NiSnO2Cl2 (Pmm2), neutral O vacancy (site 2 of 2), 24-atom cell by vdW-DF-cx => theoretical gap between filled and empty levels 0.192 eV
W2NbTaS8 (Pmm2, orthorhombic) by r2SCAN+D3(BJ) (remark: doubtful) => density of states within about 0.4 eV of the Fermi level 0.319 states/eV per atom
Pb3SnSe4 (Pm-3m, cubic) by r2SCAN meta-GGA => volume 29.0 Å³ per atom
Mo2W2STe7 (Pm, monoclinic) by PET-OMat-S (machine-learned potential) (remark: doubtful: it includes the strain energy of another functional's geometry) => energy of formation -0.22 eV per atom
Ti3ZrO8 (C222, orthorhombic), substitutional vanadium impurity at the Ti site (site 2 of 2), 1 of 9 replaced by GGA-PBE => lattice constant a 5.440 Å, lattice constant b 10.06 Å, lattice constant c 5.448 Å, mean distance from the doped site to its 6 nearest neighbours 2.014 Å, change in volume per atom 0.198 %
InPb4Te5 (I4/mmm), (100) surface, 4.5 Å film by r2SCAN+SOC => work function 4.08 eV
hexagonal close-packed Ni, (10-10) facet, slab thickness = 10.6 Å by vdW-DF-cx => work function 4.80 eV [observed: Ni (Fm-3m): work function 5.04 eV]
HfO2, (101) film, around 9 angstroms thick, outermost oxygen swapped out for selenium by HSE06@PBE => ionization potential 6.34 eV
RbKCs2S6 (Cm, monoclinic), (010) facet, slab thickness = 15.3 Å by GGA-PBEsol => mean distance to the nearest neighbour 2.548 Å, distance between the film's outermost nuclei 14.59 Å, shortest distance between two atoms 2.057 Å
MoWTaP3 (Amm2, orthorhombic), neutral P vacancy defect (Vac_P) (next to 4 Ta and 2 W), 30-atom supercell by GGA-PBEsol => mean outward shift of the defect site's first shell of neighbours -0.013 Å, largest shift of a host atom 0.074 Å
Ga3Al2InSb6 (Cm) by MACE-MPA-0 (machine-learned potential) => shear modulus (Hill average) 14.30 GPa, Young's modulus (Hill average) 37.59 GPa, highest zone-centre vibration of the computed cell 204.3 cm⁻¹, Poisson's ratio (Hill average) 0.314, longitudinal speed of sound in a polycrystal 2.926 km/s, transverse speed of sound in a polycrystal 1.523 km/s
wurtzite AlN (P6_3mc, hexagonal), (10-10) facet, slab thickness = 16.3 Å by MEAM (force field) => surface energy 1.61 J/m²
SnSiC2 (P6_3mc, hexagonal) by r2SCAN meta-GGA (remark: doubtful: it includes the strain energy of another functional's geometry) => energy of formation 0.35 eV per atom
beta-cristobalite SiO2 (I-42d, tetragonal), (110) facet, slab thickness = 8.8 Å by PBE+D3(BJ) => theoretical smallest direct gap 3.727 eV [observed: bulk SiO2 (P42/mnm): optical gap 8.75 eV (single crystal, 290 K, optical absorption threshold)]
Li6Sb2Se3S3 (P1) by LAK => theoretical band gap 2.38 eV
PdAu (R-3m), (10-10) surface, 4.9 Å film by GGA-PBE (remark: doubtful) => density of states within about 0.2 eV of the Fermi level 1.007 states/eV per atom